Task: estimate the PET-OMAD-S (machine-learned potential) result for C5 W6 in C2/m.
Answer: formation energy 0.1 eV per atom

Task: estimate the GGA-PBEsol result for NiAs-type CrSb in P63/mmc.
Answer: volume 19 Å³ per atom
As measured, it has a volume of 19.88 Å³/atom (diffraction).

Q: What does HSE06@PBE give for Al6 N5 P1 in Cm ((001) in-plane biaxial strain of -2%)?
A: The calculated smallest direct gap is 1.411 eV.

Q: What does GGA-PBE give for ordered Hf₀.₅Zr₀.₅S₂ in P-4m2?
A: The density is 5.332 g/cm³, the mean distance to the nearest neighbour is 2.544 Å, the lattice constant a is 4.398 Å, the lattice constant c is 6.407 Å and the mean distance from the S site to its 2 nearest neighbours is 2.544 Å.

Task: estimate the GGA-PBE result for magnesium cobaltite (MgCo₂O₄) in Fd-3m.
Answer: volume 10 Å³ per atom

Task: estimate the GGA-PBEsol result for Co1 Fe2 Ni1 in Pmmm.
Answer: density of states within about 0.2 eV of the Fermi level 1.080 states/eV per atom, mean Fermi velocity 2.807 10⁵ m/s, spin polarisation near the Fermi level -35.94 % and largest spin moment on one atom 2.450 μB

Q: What does GGA-PBEsol give for B1 Be2 F2 K1 O3 in R32?
A: The electron effective mass is 0.58 electron masses.

Q: What does SevenNet-0+D3(BJ) (machine-learned potential) give for TaN in I41md (+1% biaxial strain in the (001) plane)?
A: The volume is 11 Å³ per atom.
When unstrained TaN (P6/mmm) is measured, the volume is 11.28 Å³/atom (diffraction).